We ran HSE06@PBE on a sheet of HfSSe [P3m1] (2 layers) and found that its theoretical direct gap E$_g$,dir is 2.546 eV.
We ran HSE06@PBE on the (11$\bar{2}$0) face of CaMgS$_2$ [R$\bar{3}$m] (3.8 Å film) and found that its theoretical direct gap E$_g$,dir is 3.570 eV.
We ran HSE03 on a freestanding sheet of PtS$_2$ [P$\bar{3}$m1] (4 layers) and found that its theoretical direct gap E$_g$,dir is 1.462 eV.
We ran PBEsol on the (11$\bar{2}$0) face of ordered Sn$_{0.25}$Si$_{0.25}$Ge$_{0.5}$ [P3m1] (8.2 Å film, hydrogen-capped) and found that its theoretical direct gap E$_g$,dir is 1.370 eV.
We ran HSE06@PBE on a sheet of ZrSSe [P3m1] (5 layers) (remark: doubtful: the k-mesh, or the interpolation on it, may be too coarse) and found that its theoretical direct gap E$_g$,dir is 2.090 eV.
When a freestanding sheet of NaBiCl$_4$ [C2/m] (2 layers) is calculated with HSEsol, the theoretical direct gap E$_g$,dir is 3.803 eV.
We ran HSE06@PBE on the (100) face of ZrSe$_2$ [Pca2$_1$] (13.3 Å film) and found that its theoretical direct gap E$_g$,dir is 1.881 eV. Measurements on bulk ZrSe2 (P-3m1) find a smallest direct gap of 1.61 eV.
We ran PBE0 on the (010) face of orthorhombic BaH$_2$ (10.3 Å film) and found that its theoretical direct gap E$_g$,dir is 4.030 eV.
We ran HSE06@PBE on GaAl$_2$As$_3$ [I$\bar{4}$m2] and found that its theoretical direct gap E$_g$,dir is 1.783 eV.
We ran LAK on a sheet of Ge2SSe [P21/m] (2 layers) and found that its theoretical direct gap E$_g$,dir is 1.736 eV. Measurements on bulk Ge2SSe (alloy, Pnma) find a smallest direct gap of 1.38 eV (polarised absorption and photoreflectance).
We ran HSE03 on SrPbPI [R3m] and found that its theoretical direct gap E$_g$,dir is 1.946 eV.
We ran optB86b-vdW on 3R-MoS$_2$ and found that its theoretical direct gap E$_g$,dir is 1.789 eV.
When the (100) face of Li$_3$PS$_4$ [I$\bar{4}$2m] (5.5 Å film) is calculated with PBEsol0, the theoretical direct gap E$_g$,dir is 4.462 eV.
When the (010) face of YTaO$_4$ [P2$_1$/c] (7.4 Å film) is calculated with HSE06@PBE, the theoretical direct gap E$_g$,dir is 5.394 eV. When bulk YTaO4 (C2/c) is measured, the band gap is 5.0 eV (transmittance).
When the (110) face of zinc-blende CdS [F$\bar{4}$3m] (8.3 Å film) is calculated with PBE0@PBE, the theoretical direct gap E$_g$,dir is 3.336 eV. When bulk CdS (zincblende, F-43m) is measured, the band gap is 2.53 eV.
We ran PBEsol on α-cristobalite SiO2 [P41212] and found that its theoretical direct gap E$_g$,dir is 5.513 eV. In the lab, SiO2 (P42/mnm) shows an optical gap of 8.75 eV (single crystal, 290 K, optical absorption threshold).
When a freestanding sheet of 1T-HfS$_2$ (2 layers) is calculated with PBE0@PBE, the theoretical direct gap E$_g$,dir is 3.744 eV.
We ran HSE06@PBE on Pb$_3$CdTe$_4$ [C2/m] and found that its theoretical direct gap E$_g$,dir is 1.411 eV.
When B$_2$AsSb [R3m] is calculated with HSE06@PBE, the theoretical direct gap E$_g$,dir is 1.985 eV.
We ran PBE+D3(BJ) on a freestanding sheet of LiOH [P4/nmm] (5 layers) and found that its theoretical direct gap E$_g$,dir is 3.875 eV.
When a freestanding sheet of MoSeTe [P$\bar{3}$m1] (3 layers) is calculated with LDA (VWN), the theoretical direct gap E$_g$,dir is 1.254 eV.
When the (110) face of Cs$_2$PdPt$_2$Se$_4$ [Fmmm] (5.7 Å film) is calculated with HSE06@PBE (remark: doubtful: the cells may differ in a second way, such as a distortion that only some of them made, so their differences needn't come from the stated change), the theoretical direct gap E$_g$,dir is 1.052 eV.
When the (11$\bar{2}$0) face of AgInTe$_2$ [R3m] (9.3 Å film) is calculated with PBE, the theoretical direct gap E$_g$,dir is 0.559 eV. When bulk AgInTe2 (I-42d) is measured, the smallest direct gap is 1.12 eV (300 K, absorption).
We ran HSE06 on the (10$\bar{1}$0) face of w-InN (12.4 Å film) and found that its theoretical direct gap E$_g$,dir is 0.849 eV. When bulk InN (P63mc) is measured, the band gap is 0.7 eV (300 K, direct).
When ordered Sn$_{0.5}$Ge$_{0.5}$Sb$_2$Te$_4$ [P2/m] is calculated with r2SCAN, the theoretical direct gap E$_g$,dir is 0.239 eV.
When La$_2$YScO$_6$ [Cm] is calculated with HSE06, the theoretical direct gap E$_g$,dir is 5.090 eV.
We ran PBE0@PBE on the (100) face of Si$_2$CN$_4$ [Aea2] (13.8 Å film) and found that its theoretical direct gap E$_g$,dir is 5.903 eV.
When ordered Ge$_{0.8}$Si$_{0.2}$ [C2/m] is calculated with HSE06@PBE (remark: doubtful: the step to a band edge, which was taken from another method's bands, may not hold here), the theoretical direct gap E$_g$,dir is 0.848 eV. When Ge0.8Si0.2 (hexagonal (lonsdaleite, 2H) random alloy, P63/mmc) is measured, the band gap is 0.57 eV (nanostructure, 4 K, photoluminescence).
We ran HSE06@PBE on the (010) face of GaAl$_5$P$_2$As$_4$ [Cm] (6.0 Å film) and found that its theoretical direct gap E$_g$,dir is 1.007 eV.
When the (11$\bar{2}$0) face of CaCdAsBr [P$\bar{6}$m2] (7.2 Å film) is calculated with HSE06, the theoretical direct gap E$_g$,dir is 2.539 eV.
When the (110) face of zinc-blende AlP [F$\bar{4}$3m] (9.7 Å film) is calculated with HSE06@PBE, the theoretical direct gap E$_g$,dir is 2.057 eV. Experiment gives bulk AlP (F-43m) a smallest direct gap of 3.62 eV.
When the (100) face of ZrS$_2$ [Pca2$_1$] (6.4 Å film) is calculated with HSE06, the theoretical direct gap E$_g$,dir is 2.188 eV.